Computed values

tetragonal ScBiO₂I₂ (P4mm)
functional: HSE06+D3(BJ)
computed minimum vertical band gap: 3.346 eV
G_VRH: 24.97 GPa
Hill-averaged Young's modulus: 63.36 GPa
elastic tensor component C11: 141.4 GPa
elastic tensor component C12: 43.77 GPa
elastic tensor component C13: 18.01 GPa

SrMg2N2 (P-3m1), +2% biaxial strain in the (0001) plane, other dimensions held
functional: MGGAC
computed minimum vertical band gap: 2.584 eV

Sc2AlN3 (I4/mmm)
functional: PBE0
computed minimum vertical band gap: 2.189 eV

triclinic AgCuCdSnSeS₃ (P1), biaxially strained by -1.5% in the (010) plane
functional: hybrid DFT (HSE06)
computed minimum vertical band gap: 1.131 eV
E_strained − E_unstrained: 2.511 meV atom⁻¹
⟨σ∥⟩ (tension positive): -1.108 GPa

Ga3Al2As4Sb (R3m)
functional: DFT (PBEsol)
remark: doubtful: the gap is so narrow that the bands may be crossed or inverted
computed minimum vertical band gap: 0.048 eV

orthorhombic Zn₂GeO₄ (Pbam)
functional: DFT (r2SCAN)
computed minimum vertical band gap: 2.262 eV
measured: Zn2GeO4 (R-3): band gap = 4.68 eV

tetragonal HfNI (P4/nmm), with the lattice vectors of ThNI
functional: B3PW91
computed minimum vertical band gap: 2.256 eV

monoclinic Na₄AuIBrCl (P2/m), +0.8% uniaxial strain parallel to [001]
functional: PBE0
computed minimum vertical band gap: 3.511 eV

monoclinic ordered MgS₀.₂₅Te₀.₇₅ (Cm), biaxially strained by -2% in the (001) plane
functional: hybrid DFT (HSE06)
computed minimum vertical band gap: 2.780 eV

orthorhombic ordered GaP₀.₂₅As₀.₇₅ (Pmm2)
functional: hybrid DFT (HSE06)
computed minimum vertical band gap: 1.644 eV
measured: GaP0.25As0.75 (alloy, F-43m): band gap = 1.72 eV (film, photoluminescence)

Cs2Te (Fm-3m)
functional: hybrid DFT (HSE06)
computed minimum vertical band gap: 2.981 eV
measured: Cs2Te (Pnma): band gap = 3.3 eV

rhombohedral ordered In₀.₂Al₀.₈P₀.₆As₀.₄ (R3m), at 1.5 gigapascals
functional: DFT (r2SCAN)
computed minimum vertical band gap: 2.337 eV

β-TeO₃, biaxially strained by -1.5% in the (112̄0) plane
functional: GW (G₀W₀@HSE06)
computed minimum vertical band gap: 4.170 eV

tetragonal CuAuZnGeSe₄ (I4̄)
functional: r2SCAN0
computed minimum vertical band gap: 1.671 eV

monoclinic K₂TlGaSe₆ (Cm)
functional: DFT (LDA)
computed minimum vertical band gap: 0.171 eV

trirutile-type MgBi₂O₆, biaxially strained by -0.5% in the (001) plane
functional: CAM-B3LYP
computed minimum vertical band gap: 4.020 eV
measured: unstrained MgBi2O6 (trirutile, P42/mnm): band gap = 1.61 eV

ZrSn2Se6 (C2/m)
functional: hybrid DFT (HSE06)
computed minimum vertical band gap: 1.006 eV

trigonal GaAlWO₆ (P3̄1c), with the lattice vectors of InAlWO₆
functional: HISS
computed minimum vertical band gap: 4.539 eV

cubic ordered Mg₀.₇₅Zn₀.₂₅S (P4̄3m)
functional: hybrid DFT (HSE06)
computed minimum vertical band gap: 4.101 eV

MgGeO3 (R32), on the lattice of MgSiO3
functional: hybrid DFT (HSE06)
computed minimum vertical band gap: 6.261 eV
measured: unstrained MgGeO3 (Pbca): optical gap = 5.68 eV (polycrystal, 295 K, diffuse reflectance)

monoclinic MgNb₂S₆ (C2/m)
functional: DFT (PBEsol)
computed minimum vertical band gap: 1.300 eV

trigonal TiAs₂O₆H₂ (P3̄)
functional: HSE06+D3(BJ)
computed minimum vertical band gap: 4.940 eV
directional harmonic mean hole mass ⟨1/mh*⟩⁻¹: 1.044 m_e
G_VRH: 34.31 GPa
Hill-averaged Young's modulus: 78.22 GPa
elastic tensor component C11: 118.2 GPa
elastic tensor component C12: -5.60 GPa

monoclinic ordered Sr₂Cd₀.₅Hg₀.₅PAs (Pm)
functional: hybrid DFT (HSE06)
computed minimum vertical band gap: 0.682 eV
directional harmonic mean hole mass ⟨1/mh*⟩⁻¹: 0.150 m_e

trigonal CsNaPH (P3m1), at 3 gigapascals
functional: GW (G₀W₀@HSE06)
computed minimum vertical band gap: 3.385 eV